Calculations on CoRuMnV (space group F-43m, #216) with PET-OMat-S (machine-learned potential) yield a longitudinal speed of sound in a polycrystal of 6.186 km/s, a transverse speed of sound in a polycrystal of 3.135 km/s and an elastic Debye temperature of 448.2 K.

Calculations on Mg2Zn3Se4Te (space group Cm) with GGA-PBEsol yield an electron effective mass of 0.11 m_e.

Calculations on SnZrHfS6 (space group R3, #146) with r²SCAN+D3(BJ) yield a hole mass (harmonic mean over directions) of 0.865 m_e.

Calculations on a Cu-for-Mn substitution (Cu_Mn) (15-fold site) in Mn5Si3 (space group P63/mcm, #193) (1 in 20) with r²SCAN yield a density of states within about 0.4 eV of the Fermi level of 0.553 states/eV per atom, a spin polarisation near the Fermi level of 0.23 % and a largest spin moment on one atom of 3.041 μB.

With GGA-PBEsol, we obtain for wurtzite AlSb (space group P63mc, #186) a shear modulus (Hill average) of 28.17 GPa, a Young's modulus (Hill average) of 71.96 GPa, an elastic constant C11 of 95.19 GPa, an elastic constant C12 of 37.48 GPa, an elastic constant C13 of 27.12 GPa and an elastic constant C33 of 110.7 GPa. When AlSb (F-43m) is measured, the shear modulus is 31.9 GPa and the Young's modulus is 83 GPa (polycrystal, 298 K).

Calculations on Cr substituting for Fe in FeCo2Ga (space group Fm-3m) (12.5% Cr) with r²SCAN yield a density of states within about 0.4 eV of the Fermi level of 0.475 states/eV per atom, a spin polarisation near the Fermi level of -3.97 %, a net spin moment of the cell of 39.14 μB and a largest spin moment on one atom of 2.904 μB.

Calculations on W3V3N4(110) surface (space group P4mm, #99) (8.2 Å film) with MS-B86bl yield a density of states within about 0.2 eV of the Fermi level of 0.655 states/eV per atom.

With GGA-PBEsol, we obtain for a neutral Cl interstitial in RbCdInCl6 (space group P312) (27-atom cell) a net spin moment of the cell of 1 μB and a largest spin moment on one atom of 0.558 μB.

With r²SCAN, we obtain for Ag2HgSiSeTe3 (space group Cm) a volume of 30 Å³/atom.

With TM, we obtain for the (110) surface of LiAlSe2 (space group I-42d) (8.3 Å film) an electron affinity of 3.3 eV.

With GGA-PBEsol, we obtain for Pt3Rh(100) surface (space group I4/mmm, #139) (7.8 Å film) a density of states within about 0.2 eV of the Fermi level of 1.674 states/eV per atom.

Calculations on Mg substituting for Cu in AgCuHgSnTe4 (space group I-4) (1 in 5) with r²SCAN yield a lattice constant a of 6.450 Å, a lattice constant c of 12.57 Å, a mean distance from the doped site to its 4 nearest neighbours of 2.793 Å and a change in volume per atom of 1.889 %.